VIn₃O₄ (Imm2) was studied in GGA-PBEsol, where its volume per atom equals 17.9 A^3/atom.
2H-WSe2 (P63/mmc) (at 0.5 GPa) was studied in vdW-DF, where its volume per atom equals 22.9 A^3/atom. Measurements on WSe2 (P63/mmc) at ambient pressure find a volume of 20.15 Å³/atom (diffraction).
Within SevenNet-0 (machine-learned potential), IrRu₂Sc₃ (P4/mmm) is found to have a volume per atom of 16.7 A^3/atom.
K₄SeSO₆ (P3m1) (-1% equibiaxial strain in (0001)) was studied in MS0, where its volume per atom equals 18.5 A^3/atom.
SnZnP₂ (P4̄m2) was studied in MS2, where its volume per atom equals 22.5 A^3/atom.
NaTlS2 (P-6m2) was studied in r²SCAN, where its volume per atom equals 26.4 A^3/atom.
Within HSE, PdLaP (P6₃/mmc) is found to have a volume per atom of 20.9 A^3/atom.
Within HSE, MnO (Cmc2₁) is found to have a volume per atom of 13.2 A^3/atom. When MnO (Fm-3m) is measured, the volume is 10.98 Å³/atom (diffraction).
ordered K₀.₅Na₀.₅ZnSb (P3̄m1) was studied in GGA-PBEsol, where its volume per atom equals 27.7 A^3/atom.
Within r2SCAN+SOC, IrTiGe (P6̄m2) (uniaxially strained by +1.5% along [0001]) is found to have a volume per atom of 15.1 A^3/atom.
Within r²SCAN, CdLuNO (Pmma) is found to have a volume per atom of 15.2 A^3/atom.
Ti2Te (P63/mmc) was studied in GGA-PBEsol, where its volume per atom equals 19.4 A^3/atom.
CrLu₂O₆ (I4̄2m) was studied in r²SCAN, where its volume per atom equals 12.8 A^3/atom.
Within PET-OMat-S (machine-learned potential), Ag₂CuSr₃As₃ (R32) (2 GPa) is found to have a volume per atom of 24.0 A^3/atom.
TiK₂F₄Cl₂ (C2/m) was studied in SevenNet-0+D3(BJ) (machine-learned potential), where its volume per atom equals 19.2 A^3/atom.
Within MACE-MPA-0 (machine-learned potential), orthorhombic Cu₃Ge (uniaxially strained by -1% along [001]) is found to have a volume per atom of 12.8 A^3/atom.